DFT results

| Compound | Symmetry | Case | Functional | Volume [Å³/atom] | experimental value |
|---|---|---|---|---|---|
| AlNbO4 | F-43m, #216 | - | r²SCAN | 23.6 | - |
| Mg4Cd2TeSe5 | P1 | - | GGA-PBEsol | 27.8 | - |
| Li3Lu2ScS6 | P-31m, #162 | - | GGA-PBEsol | 18.4 | - |
| SnCu | P6/mmm, #191 | - | GGA-PBEsol | 18.8 | SnCu (P63/mmc): volume 19.33 Å³/atom (diffraction) |
| Ba2Ga3Si | P-6m2 | - | PET-OMAD-S (machine-learned potential) | 26.8 | - |
| Mg6S5 | C2/m, #12 | - | GGA-PBEsol | 18.3 | - |
| AuInTe2 | P1 | - | r2SCAN+D3(BJ) | 30.7 | - |
| CdHg2ZnTe4 | R3m, #160 | - | HSE | 33.7 | - |
| SnHf2SiO8 | Immm, #71 | - | GGA-PBEsol | 11.2 | - |
| Cd4SSe2Te | P-4m2, #115 | - | LDA | 27.8 | - |
| Al4AsP3 | P3m1 | - | GGA-PBEsol | 21.1 | - |
| WMoSiGe3 | Cm, #8 | - | PET-OMAD-S (machine-learned potential) | 14.5 | - |
| NbWRu6Si4 | I4/mmm, #139 | at 6 GPa | rev-vdW-DF2 | 13.1 | - |
| TiSi3C4 | P3m1, #156 | +0.8% uniaxial strain along [1-100] | GGA-PBEsol | 11.0 | - |
| NiCuP2 | P-3m1, #164 | - | r²SCAN | 13.3 | - |
| RbAg2RhF6 | R-3, #148 | -0.8% biaxial strain in the (11-20) plane | GGA-PBEsol | 16.3 | - |
| CrFeB8 | P2/m, #10 | - | SOGGA | 7.1 | - |
| IrO2 | P42/mnm | +1.5% uniaxial strain along [001] | SevenNet-0 (machine-learned potential) | 11.0 | unstrained IrO2 (P42/mnm): volume 10.68 Å³/atom (diffraction) |
| VTeCl | C2/m | - | r2SCAN+D3(BJ) | 21.9 | - |
| CsScSe2 | R-3m | - | PET-OMAD-S (machine-learned potential) | 28.0 | - |
| La2Cu2GeSn | P-6m2 | - | GGA-PBEsol | 22.7 | - |
| AlCo2Ga | Fm-3m, #225 | - | r²SCAN | 11.4 | - |
| CsGaS2 | C2, #5 | - | r²SCAN | 35.2 | CsGaS2 (C2/c): volume 30.83 Å³/atom (diffraction) |
| ScMnCuPt | F-43m, #216 | - | MS2 | 15.5 | - |
| MoW2Ru3Ni6 | C2/m | - | SevenNet-l3i5 (machine-learned potential) | 12.8 | - |
| Al2ScPd2 | C2/m, #12 | - | r²SCAN | 16.8 | - |
| SrAu4P2 | R-3m | - | PET-MAD-S 1.6 (machine-learned potential) | 20.1 | - |
| Cu4TiTe4 | I-42m, #121 | - | r2SCAN+SOC | 23.8 | - |
| MgZnHgO3 | P2/m, #10 | - | WC | 11.9 | - |
| LiZrPtIn | F-43m | +1% biaxial strain in the (001) plane | MACE-MPA-0 (machine-learned potential) | 17.6 | - |
| Ga3P2As | I-4m2, #119 | -3% biaxial strain in the (001) plane | GFN1-xTB (tight binding) | 22.2 | - |
| Ca5B3O9F | Cm | -0.75% uniaxial strain along [010] | r²SCAN | 12.5 | unstrained Ca5B3O9F (Cm): volume 12.59 Å³/atom (diffraction) |